Computed values

With PBEsol, we obtain for a (11-20) slab of trigonal Cu2Al3 (space group P-3m1) (4.1 Å film) a surface energy per unit area of 1.17 J m⁻².
Calculations on a (110) slab of tetragonal TaRhAl2 (space group P4/mmm) (16.5 Å film) with HSE06 yield an electronic density of states near the Fermi level (within about 0.2 eV) of 0.323 states/eV per atom.
With r²SCAN+SOC, we obtain for lead substituting for tin in rhombohedral Sr2Rh3Sn (space group R-3m) (1 in 4) (remark: doubtful: it includes the strain energy of another functional's geometry) an energy of substitution of 0.75 eV.
Calculations on LaCoRhPt3 (space group Imma) with PBEsol (remark: not the ground state) yield a magnetic moment of 0.21 Bohr magnetons per atom.
Calculations on monoclinic SbNbO4 (space group C2/c) with PBEsol yield an atomic volume of 12.7 Å^3/atom. In the lab, SbNbO4 (Pna21) shows a volume of 13.47 Å³/atom (diffraction).
With vdW-DF, we obtain for the (110) surface of IrPtSi (space group F-43m) (9.9 Å film) (remark: doubtful: it includes the strain energy of another functional's geometry) a surface energy per unit area of 1.83 J m⁻².
Calculations on monoclinic Zn8Te3Se5 (space group Cm) with sX-LDA (remark: doubtful: it includes the strain energy of another functional's geometry) yield a ΔH_mix relative to ZnTe (R-3m) and ZnSe (R-3m) of 9.342 meV per atom.
Calculations on the (110) surface of NbRu3Co2Al4 (space group P4mm) (8.5 Å film) with r2SCAN (remark: doubtful: the cells may be in different spin or electronic states, so their differences needn't come from the stated change) yield a surface energy per unit area of 2.24 J m⁻².
With HSE06, we obtain for nitrogen substituting for oxygen (site 8 of 8) in monoclinic Al2TaNbO8 (space group Cm) (6.25% N) an a-axis lattice constant of 12.06 angstrom, a lattice parameter b of 3.788 angstrom, a c of 6.497 angstrom, an average distance from the impurity site to the 4 nearest atoms of 2.065 angstrom and a per-atom volume change ΔV/V0 of 0.734 %.
Calculations on orthorhombic Y4Ni3Ga (space group Pmm2) with WC yield an electronic density of states near the Fermi level (within about 0.4 eV) of 0.791 states/eV per atom.
Calculations on neutral antisite molybdenum on the tantalum sublattice in orthorhombic TaNbMoP3 (space group Amm2) (30-atom cell) with r²SCAN+SOC yield an electronic density of states near the Fermi level (within about 0.4 eV) of 0.329 states/eV per atom.
Calculations on a (010) slab of monoclinic Cd3ZnS3Se (space group Cm) (8.1 Å film) with HSE06 yield an ionisation energy of 6.65 eV.
Calculations on Sr2AlGeBi (space group P21/m) with HSE06 yield a calculated band gap of 0.00 eV.
With HSE06, we obtain for a neutral missing zirconium atom (next to 4 Au, 4 In and 4 Zr) in tetragonal Zr3Au2In (space group P4/mmm) (24-atom cell, from the pure elements) (remark: doubtful: it includes the strain energy of another functional's geometry) a formation energy E_f of 2.03 eV.
Calculations on a (100) slab of monoclinic Ba2OHI (space group C2/m) (6.1 Å film) with r²SCAN+D3(BJ)-ATM yield an electron affinity χ of 1.65 eV.
Calculations on tungsten substituting for molybdenum (site 1 of 2) in orthorhombic ZrTaMo2S8 (space group Pmm2) (1 in 4) with BEEF-vdW yield an energy of substitution of 0.14 eV.
Calculations on a neutral missing gallium atom (12-fold site) in trigonal Zr3IrGa5 (space group P31m) (27-atom cell) with HSE06 yield an electronic density of states near the Fermi level (within about 0.4 eV) of 0.287 states/eV per atom.
Calculations on orthorhombic TiVO4 (space group Imm2) with HSE06 (remark: doubtful: it includes the strain energy of another functional's geometry) yield a formation energy from the elements of -2.86 eV atom⁻¹.
Calculations on tetragonal Mg5RhAg (space group P4/mmm) with BEEF-vdW yield an electronic density of states near the Fermi level (within about 0.4 eV) of 0.418 states/eV per atom.
Calculations on tetragonal AgCu7 (space group P4/mmm) with PET-OMat-S (machine-learned potential) yield a bulk elastic modulus of 132 GPa.
With r²SCAN+D3(BJ)-ATM, we obtain for zinc substituting for boron in rhombohedral BaSb2B2O7 (space group R32) (1 in 6) an energy of substitution of 4.46 eV.
Calculations on a neutral In vacancy (6-fold site) in Au3In4 (space group C2/m) (28-atom cell, Au-rich) with PET-OMAD-S (machine-learned potential) (remark: doubtful) yield a formation energy E_f of 1.16 eV.
Calculations on a (100) slab of orthorhombic KNOF2 (space group Pnma) (3.4 Å film) with HSE06 yield a calculated band gap of 5.52 eV.
Calculations on zinc substituting for gallium (site 3 of 4) in rhombohedral In3Ga4P5As2 (space group R3m) (1 in 12) with MACE-MPA-0 (machine-learned potential) yield an energy of substitution of 0.25 eV.